DFT results

[r²SCAN] BiAlO3 (space group I4/mcm): calculated bandgap energy = 2.04 eV
[PBE+D2] Ga₂AlN₃ (space group P6₃mc, no. 186): calculated bandgap energy = 2.57 eV [experiment: Ga2AlN3 (alloy, P63mc): band gap = 4.09 eV (film, photoluminescence peak)]